Task: estimate the CHGNet 0.3.0 (machine-learned potential) result for tetragonal indium gallium nitride InGaN2 in I-42d (under biaxial strain of -0.5% in the (001) plane).
Answer: average volume per atom 13.7 Å³ per atom

Q: What does AM05 give for 3C-SiC in F-43m?
A: The average volume per atom is 10.3 Å³ per atom.
Experiment gives it a volume of 10.35 Å³/atom (diffraction).

Task: estimate the DFT-LDA result for monoclinic CH5NO2 in Pc.
Answer: average volume per atom 7.8 Å³ per atom

Q: What does DFT (PBEsol) give for Ca4MgZnP2As2 in Cm?
A: The average volume per atom is 23.0 Å³ per atom.

Q: What does r2SCAN+SOC give for RhBiSe in P213?
A: The average volume per atom is 21.3 Å³ per atom.

Q: What does PET-MAD-S 1.6 (machine-learned potential) give for rhombohedral copper indium ditelluride in R3m?
A: The average volume per atom is 30.1 Å³ per atom.
Experiment gives CuInTe2 (I-42d) a volume of 29.33 Å³/atom (diffraction).

Task: estimate the r2SCAN+rVV10 result for full-Heusler AlCo2Fe (under biaxial strain of -1% in the (001) plane).
Answer: average volume per atom 11.1 Å³ per atom

Q: What does DFT (PBEsol) give for tetragonal intermetallic Ti2Ru3IrAl2 in I-4m2?
A: The average volume per atom is 13.7 Å³ per atom.

Task: estimate the PET-MAD-S 1.6 (machine-learned potential) result for trigonal As2InN2Sb3 in P3m1.
Answer: average volume per atom 27.5 Å³ per atom

Task: estimate the rev-vdW-DF2 result for hexagonal intermetallic HfTa2 in P-6m2.
Answer: average volume per atom 19.2 Å³ per atom

Task: estimate the PBEsol+U result for cubic intermetallic MgAg5 in F-43m.
Answer: average volume per atom 18.2 Å³ per atom

Task: estimate the PET-MAD-S 1.6 (machine-learned potential) result for T′-lanthanum copper oxide in I4/mmm (under biaxial strain of +1% in the (110) plane).
Answer: average volume per atom 14.4 Å³ per atom
As measured, unstrained La2CuO4 (Cmce) has a volume of 13.63 Å³/atom (diffraction).

Task: estimate the DFT (PBEsol) result for Hf2CoPdGe2 in P3m1.
Answer: average volume per atom 16.1 Å³ per atom

Q: What does AM05 give for delafossite copper indium oxide in R-3m (uniaxially strained by -1.5% along [11-20])?
A: The average volume per atom is 13.6 Å³ per atom.
When unstrained CuInO2 (R-3m) is measured, the volume is 13.60 Å³/atom (diffraction).

Q: What does optB88-vdW give for tetragonal At3Ba4ClH4 in I4mm?
A: The average volume per atom is 29.6 Å³ per atom.

Task: estimate the r2SCAN+D3(BJ)-ATM result for hexagonal rubidium scandium oxide RbScO2 in P6_3/mmc (under 6 GPa).
Answer: average volume per atom 13.8 Å³ per atom
When RbScO2 (P63/mmc) at ambient pressure is measured, the volume is 14.63 Å³/atom (diffraction).